DFT results

We ran PET-OMAD-S (machine-learned potential) on Ti3VC4 in Pm-3m and found that its volume is 10 Å³ per atom. We ran HSE06 hybrid DFT on SnGe$_{7}$Si$_{4}$ in P3m1 and found that its calculated band gap is 0.2 eV. Measurements on RuO2 (P42/mnm) find a volume of 10.45 Å³/atom (diffraction). We ran HSE06 hybrid DFT on RuO$_{2}$ in P4$_{2}$/mnm and found that its volume is 10 Å³ per atom. When Al$_{5}$N$_{2}$SbP$_{2}$ in Cm is calculated with HSE06 hybrid DFT, the density of states within about 0.4 eV of the Fermi level is 0.070 states/eV per atom. When CaInFeF$_{6}$ in P312 is calculated with PBEsol+DMFT, the calculated band gap is 3.9 eV. We ran HSE06 hybrid DFT on WC-type TaC in P-6m2 (+1.12% shear strain between [11-20] and [1-100]) (remark: without LO-TO splitting) and found that its highest zone-center phonon is 514 cm⁻¹. We ran GAM on MgHg$_{4}$Se$_{2}$Te$_{3}$ in R3m and found that its lowest optical phonon at the zone centre (negative if imaginary) is 15.88 cm⁻¹. When HgZn3Se2Te2 in P3m1 (-1.5% uniaxial strain along [11-20]) is calculated with r2SCAN meta-GGA, the mean transverse strain is 0.448 %. When rock-salt GaTe in Fm-3m (+0.75% biaxial strain in the (001) plane) is calculated with DFT (PBEsol), the lowest optical phonon at the zone centre (negative if imaginary) is 81.55 cm⁻¹. We ran SOGGA11 on V$_{6}$GaSb in Pm$\bar{3}$ (on the lattice of V6SnSb) and found that its calculated band gap is 0.0 eV. When CaZnAsCl in R$\bar{3}$m is calculated with HSE06+D3(BJ), the calculated band gap is 1.9 eV. When Cd$_{2}$HgZnS$_{4}$ in P$\bar{4}$m2 is calculated with HSE06 hybrid DFT, the calculated band gap is 1.8 eV. We ran MEAM (force field) on L12 Pt$_{3}$Al (-1.2% biaxial strain in the (001) plane) and found that its energy relative to the unstrained cell is 3.797 meV/atom and its mean in-plane stress, positive in tension is -3.609 GPa. We ran DFT (PBEsol) on Ba3Lu4O9 in R3 and found that its lowest optical phonon at the zone centre (negative if imaginary) is 33.53 cm⁻¹, its mean electronic relative permittivity is 4.401, its long-wavelength refractive index (mean over directions) is 2.098 and its birefringence (extraordinary less ordinary index) is 0.038. When WNb2S2Se4 in P3m1 is calculated with rVV10, the bulk modulus is 46 GPa. When Ga$_{3}$As$_{2}$Sb in Pmn2$_{1}$ is calculated with DFT (PBEsol) (remark: without LO-TO splitting), the highest zone-center phonon is 260 cm⁻¹. When Tl$_{2}$S in P$\bar{3}$m1 is calculated with HSE06 hybrid DFT, the highest zone-centre vibration of the computed cell is 212.5 cm⁻¹. When La$_{4}$Au$_{3}$Li in P4/mmm is calculated with vdW-DF3-opt1, the density of states within about 0.2 eV of the Fermi level is 1.008 states/eV per atom. When FeIrSi8 in Cmmm is calculated with r2SCAN meta-GGA, the volume is 15 Å³ per atom. When HfSSe in P3m1 (at 4 GPa) is calculated with r2SCAN+D3(BJ), the change in volume is -8.628 %. We ran DFT (PBEsol) on HgZn$_{5}$Se$_{6}$ in P3m1 and found that its lowest optical phonon at the zone centre (negative if imaginary) is 20.43 cm⁻¹, its mean lattice thermal conductivity at 300 K is 2.339 W/(m K), its lattice thermal conductivity across the c axis at 300 K is 3.129 W/(m K) and its mean lattice thermal conductivity at 300 K with a single isotope of each element is 2.418 W/(m K). When Mo$_{4}$SiGe in I422 is calculated with SCAN, the density of states within about 0.4 eV of the Fermi level is 0.743 states/eV per atom. When Cd$_{3}$ZnSe$_{3}$Te in Cm (at 3 GPa) is calculated with r2SCAN0, the calculated smallest direct gap is 2.389 eV. When InAl$_{2}$N$_{3}$ in P3m1 (+1.5% biaxial strain in the (10-10) plane) is calculated with r2SCAN meta-GGA, the lowest optical phonon at the zone centre (negative if imaginary) is 62.62 cm⁻¹. When V$_{6}$WSn in Pm$\bar{3}$ (on the lattice of V6WGe) is calculated with r2SCAN+SOC, the calculated band gap is 0.0 eV. We ran r2SCAN meta-GGA on La2HfZrO7 in Cm (at 15 GPa) (remark: without LO-TO splitting) and found that its highest zone-center phonon is 704 cm⁻¹. We ran DFT (PBEsol) on ZrZn$_{7}$ in Fm$\bar{3}$m and found that its density of states within about 0.2 eV of the Fermi level is 0.643 states/eV per atom, its shear modulus (Hill average) is 23.14 GPa, its Young's modulus (Hill average) is 63.91 GPa, its elastic constant C11 is 99.06 GPa, its elastic constant C12 is 84.51 GPa and its elastic constant C44 is 47.61 GPa. When Ca$_{2}$VO$_{4}$ in I4/mmm (on the lattice of Sr2VO4) is calculated with TM, the density of states within about 0.2 eV of the Fermi level is 0.320 states/eV per atom, the spin polarisation near the Fermi level is 91.48 % and the largest spin moment on one atom is 0.938 μB. We ran EAM (force field) on Pd5Ag3 in Cmmm (-0.8% uniaxial strain along [010]) and found that its volume is 15 Å³ per atom. When FeS (P-62c) is measured, the band gap is 0.1 eV (p-type). When FeS in P4/nmm is calculated with HSE06+D3(BJ), the calculated band gap is 0.0 eV. We ran r2SCAN meta-GGA on In$_{3}$AlP$_{3}$Sb in R3m (+2.25% shear strain between [0001] and [11-20]) (remark: without LO-TO splitting) and found that its highest zone-center phonon is 351 cm⁻¹. We ran rVV10 on CdI2-type GeI$_{2}$ in P$\bar{3}$m1 (+0.75% biaxial strain in the (0001) plane) (remark: without LO-TO splitting) and found that its highest zone-center phonon is 159 cm⁻¹.